{"formula": "inverse spinel magnesium ferrite", "sg": "Imma, no. 74", "xc": "optB86b-vdW", "remark": "without LO-TO splitting", "maximum zone-center phonon frequency (no LO-TO splitting) [cm⁻¹]": 620}
{"formula": "B1 cadmium oxide", "experiment": "highest zone-centre phonon 262 cm⁻¹ (rocksalt, infrared measurements)", "xc": "DFT-LDA", "remark": "without LO-TO splitting", "maximum zone-center phonon frequency (no LO-TO splitting) [cm⁻¹]": 269}
{"formula": "Sc3CrO6", "sg": "R-3", "xc": "SCAN", "remark": "without LO-TO splitting", "maximum zone-center phonon frequency (no LO-TO splitting) [cm⁻¹]": 709}
{"formula": "TiN (titanium nitride)", "xc": "BEEF-vdW", "remark": "without LO-TO splitting", "maximum zone-center phonon frequency (no LO-TO splitting) [cm⁻¹]": 504}